r²SCAN run on Th2ZnN3 (space group Immm, no. 71) finished: atomic volume = 14.9 Å³ per atom
MACE-MPA-0 (machine-learned potential) run on ordered Mg0.5Cd0.5S (space group R3m, no. 160), -3% isotropic strain within the (10-10) plane finished: atomic volume = 24.0 Å³ per atom
GGA-PBEsol run on BaSr2Ti3O9 (space group P-3m1, no. 164), -1% isotropic strain within the (11-20) plane finished: atomic volume = 11.9 Å³ per atom
GGA-PBE run on ordered Ga0.5Al0.5As0.5Sb0.5 (space group P3m1, no. 156), -0.8% isotropic strain within the (0001) plane finished: atomic volume = 26.3 Å³ per atom
r²SCAN run on LaBiAl2O6 (space group I-42m), +3.6% biaxial strain in the (001) plane finished: atomic volume = 11.3 Å³ per atom
LAK run on cubic caesium tin bromide (space group Pm-3m, no. 221) finished: atomic volume = 40.6 Å³ per atom
SCAN run on AlP (space group R-3m) finished: atomic volume = 15.0 Å³ per atom
PBE+U run on SrInCrO4 (space group Pnma, no. 62) finished: atomic volume = 16.3 Å³ per atom
GGA-PBE run on RhIrAl2 (space group P4/mmm) finished: atomic volume = 13.6 Å³ per atom
PBE+D3(BJ) run on Si3P4 (space group P63/m, no. 176), at 0.5 gigapascals finished: atomic volume = 21.3 Å³ per atom
GGA-PBEsol run on K2MnCoF6 (space group P4/mmm, no. 123) (remark: not the ground state) finished: atomic volume = 13.7 Å³ per atom
GGA-PBE run on Sn2Ge3SiN8 (space group C2), +1.2% biaxial strain in the (001) plane finished: atomic volume = 12.7 Å³ per atom
r2SCAN+D3(BJ) run on alpha-AgF2 (space group Pbca), -1% uniaxial strain along [100] finished: atomic volume = 13.6 Å³ per atom; vs lab value: unstrained AgF2 (Pbca): volume = 13.59 Å³/atom (diffraction)
SevenNet-0 (machine-learned potential) run on wurtzite cadmium(II) telluride (space group P63mc, no. 186), -1% isotropic strain within the (0001) plane finished: atomic volume = 36.0 Å³ per atom; vs lab value: unstrained CdTe (F-43m): volume = 34.01 Å³/atom (diffraction)
PET-OMAD-S (machine-learned potential) run on Ti2V2CN (space group C2/m, no. 12), +1% isotropic strain within the (001) plane finished: atomic volume = 11.6 Å³ per atom
GGA-PBEsol run on Au2Si (space group P63/mmc) finished: atomic volume = 16.7 Å³ per atom
GGA-PBE run on ordered Hf0.5Zr0.5O2 (space group Pc, no. 7), -1% strain applied along the [010] axis finished: atomic volume = 11.4 Å³ per atom
MACE-MPA-0 (machine-learned potential) run on VRuSi (space group F-43m, no. 216) finished: atomic volume = 15.9 Å³ per atom
MACE-MPA-0 (machine-learned potential) run on ordered Sc0.5Al0.5N (space group Imma, no. 74) finished: atomic volume = 10.1 Å³ per atom
MACE-MPA-0 (machine-learned potential) run on vanadium(IV) oxide(B) finished: atomic volume = 12.0 Å³ per atom; vs lab value: volume = 11.42 Å³/atom (diffraction)
rigid-ion Morse (force field) run on ordered Sn0.25Si0.75O2 (space group Cmmm, no. 65) finished: atomic volume = 9.2 Å³ per atom
GGA-PBE run on ScOs2 (space group P63/mmc) finished: atomic volume = 16.8 Å³ per atom
PET-MAD-S 1.6 (machine-learned potential) run on ordered Ta0.5Nb0.5C (space group P-3m1, no. 164) finished: atomic volume = 11.2 Å³ per atom
PET-OMat-S (machine-learned potential) run on CoNiAl2 (space group P4/mmm, no. 123) finished: atomic volume = 11.8 Å³ per atom
PET-OMat-S (machine-learned potential) run on In3N2Sb (space group Imm2, no. 44) finished: atomic volume = 21.0 Å³ per atom
MACE-MPA-0 (machine-learned potential) run on ordered In0.25Al0.75P0.25As0.75 (space group R3m, no. 160) finished: atomic volume = 24.0 Å³ per atom
GGA-PBEsol run on CaIrS2O (space group Cmcm, no. 63) finished: atomic volume = 15.8 Å³ per atom
PET-OMat-S (machine-learned potential) run on NiTi (space group I4/mmm) finished: atomic volume = 13.5 Å³ per atom; vs lab value: NiTi (P21/m): volume = 13.69 Å³/atom (diffraction)
EAM (force field) run on TiW3 (space group Cmmm, no. 65) finished: atomic volume = 16.3 Å³ per atom
EAM (force field) run on Ti2NiAl5 (space group P2, no. 3) finished: atomic volume = 16.3 Å³ per atom
GGA-PBE run on lead(II) zirconate (PbZrO3) (space group P4mm, no. 99), +1.2% isotropic strain within the (100) plane finished: atomic volume = 15.4 Å³ per atom; vs lab value: unstrained PbZrO3 (Pbam): volume = 14.25 Å³/atom (300 K, diffraction)
SevenNet-l3i5 (machine-learned potential) run on Hf4TiCN4 (space group R3m, no. 160), +1.5% strain applied along the [11-20] axis finished: atomic volume = 11.5 Å³ per atom